DFT results

tetragonal NiCoSi₄ (P4/mmm), +1.5% strain along the [100] axis, no transverse cell relaxation by PBE => density of states within about 0.2 eV of the Fermi energy 0.204 states/eV per atom, total energy per atom referenced to zero strain 2.429 meV/atom, σ_uniaxial (tensile > 0) 4.057 GPa
indium monophosphide (InP), ε_[110] = -1.5%, uniaxial by PBE (remark: without LO-TO splitting) => highest-frequency Γ mode without LO–TO splitting 294 cm-1; vs experiment: unstrained InP (zinc blende, F-43m): highest zone-centre phonon 305 cm⁻¹ (single crystal, 300 K, Raman scattering)
trigonal Mo₂WNbSe₈ (P3m1), external pressure of 4 GPa by PBE+D3(BJ) => volumetric change -6.059 %
Mn3CuAs2 (P4mm), +3.6% uniaxial strain along [110] by PBEsol => total magnetic moment per atom 1.10 μ_B/atom
rhombohedral AlHfC₂ (R-3m), biaxial ε∥ = +2%, (0001) plane by PBEsol => density of states within about 0.2 eV of the Fermi energy 0.512 states/eV per atom, avg. Fermi velocity vF 4.634 10⁵ m/s
cubic AlMn₃ (Fm-3m) by r2SCAN (remark: not the ground state) => calculated electronic band gap 0.00 eV
trigonal Mo₃W₂NbC₆ (P3m1), ε_[11-20] = +4.5%, uniaxial by WC => density of states within about 0.4 eV of the Fermi energy 0.293 states/eV per atom
trigonal NiRh₂ (P-3m1) by PBEsol => total magnetic moment per atom 0.18 μ_B/atom
beta-tritin tetranitride, biaxial ε∥ = -1%, (0001) plane by PBE => total energy per atom referenced to zero strain 2.251 meV/atom, direction-averaged in-plane stress σip (positive for tension) -1.982 GPa
Ge3Si (C2/m), -2% biaxial strain in the (001) plane by PBEsol (remark: without LO-TO splitting) => highest-frequency Γ mode without LO–TO splitting 478 cm-1
orthorhombic LiNa₅S₆ (Amm2) by PBE => formation energy from the elements -0.84 eV per atom
rhombohedral HgMgS₂ (R3m) by r2SCAN => minimum optical phonon frequency ω_min at the Γ point (imaginary modes negative) 43.99 cm-1
orthorhombic WPO₅ (Pnma) by PBE (remark: doubtful) => density of states within about 0.4 eV of the Fermi energy 0.362 states/eV per atom
tetragonal Cs₃KBrICl₂ (P4/mmm) by PBEsol => a-axis length 7.151 Å, cell length c 6.943 Å, crystallographic density Dx 3.347 g cm⁻³, mean distance to the closest neighbouring atom 3.471 Å
rutile NiF2 (P42/mnm), -0.8% biaxial strain in the (001) plane by HSE06 => calculated Eg^dir 5.995 eV, maximum atom-resolved spin moment 1.779 μB; vs experiment: unstrained NiF2 (P42/mnm): band gap 9.0 eV; unstrained NiF2 (rutile, P42/mnm): ordered moment 2 μB (for Ni)
trigonal Cd₂MgGeO₄ (P3m1) by PBE => calculated electronic band gap 0.00 eV
trigonal AlB₃N₂As₂ (P3m1) by PBE (remark: doubtful: it includes the strain energy of another functional's geometry) => formation energy from the elements -0.18 eV per atom
rhombohedral HfPbSc₂O₆ (R-3), external pressure of 3 GPa by PBE => volume 14.1 Å3/atom
YScIn2N4 (R-3m), R-3m order with 33% unlike pairs by LDA (remark: doubtful: it includes the strain energy of another functional's geometry) => formation energy from the elements -1.09 eV per atom
trigonal VSi₅C₆ (P3m1) by PET-OMat-S (machine-learned potential) (remark: without LO-TO splitting) => highest-frequency Γ mode without LO–TO splitting 881 cm-1
monoclinic ZrO2 (P21/c) by HSE06@PBE => calculated electronic band gap 5.56 eV; vs experiment: band gap 5.5 eV
ZrS2 (Pca21) by RPBE => hole effective mass (harmonic mean over directions) 0.382 m₀
monoclinic PtTaS₄ (P2/m) by PET-OMat-S (machine-learned potential) (remark: doubtful: it includes the strain energy of another functional's geometry) => formation energy from the elements -0.57 eV per atom
monoclinic CdPbSe₂ (Cm) by PBEsol => formation energy from the elements -0.50 eV per atom